Computed values

| Compound | Symmetry | System | Theory | Remark | Result | expt. |
|---|---|---|---|---|---|---|
| ordered Sn0.25Ge0.5Si0.25Te2 | P-4 | - | DFT-LDA | - | photon energy at which the absorption coefficient reaches 10 μm⁻¹ 0.990 eV; spectral reflectance at 589 nm 39.99 %; 589 nm refractive index 3.609; k at 589 nm 1.677; 193 nm refractive index 1.387; k at 193 nm 1.999 | - |
| Ta7Cr | C2/m | - | r²SCAN | - | volume 17.3 Å³/atom | - |
| Ba4Zr3O10 | I4/mmm | - | GAM | doubtful: it includes the strain energy of another functional's geometry | E_form -2.82 eV per atom | - |
| chalcopyrite-type ZnSnSb2 | - | (110) biaxial strain, ε∥ = -3%, ε⊥ = 0 | HSEsol+SOC | - | theoretical Eg 0.36 eV | unstrained ZnSnSb2 (chalcopyrite, I-42d): band gap = 0.4 eV (298 K) |
| YGeTeO6 | P312 | - | r²SCAN | - | volume 12.5 Å³/atom | - |
| RhSn2 | Cmce | - | PET-MAD-S 1.6 (machine-learned potential) | - | volume 20.4 Å³/atom | RhSn2 (I4/mcm): volume = 19.37 Å³/atom (diffraction) |
| Fe4CoPd2Ni | P4/mmm | - | AM05 | - | net magnetization 1.68 μB/atom | - |
| BaSrLaBiO6 | Cm | - | vdW-DF-C09 | - | theoretical Eg^dir 2.153 eV | - |
| Ba2MgSe2F2 | P-4m2 | - | SevenNet-0+D3(BJ) (machine-learned potential) | - | C44 28.60 GPa; Poisson's ratio (Voigt–Reuss–Hill average) 0.295; longitudinal sound speed in the polycrystalline material 4.079 km/s; polycrystalline shear wave velocity 2.200 km/s; θD from the mean sound velocity 251.6 K | - |
| Pd12Ag3Sn | P4/mmm | - | MACE-MPA-0 (machine-learned potential) | - | E_form -0.14 eV per atom | - |
| atokite (Pd3Sn) | - | - | DFT-LDA | - | volume 15.3 Å³/atom | volume = 15.61 Å³/atom (diffraction) |
| delafossite CuInO2 | - | sheared by +1.5% between the [1-100] and [11-20] axes | r2SCAN+D3(BJ)+SOC | - | theoretical Eg 0.68 eV | - |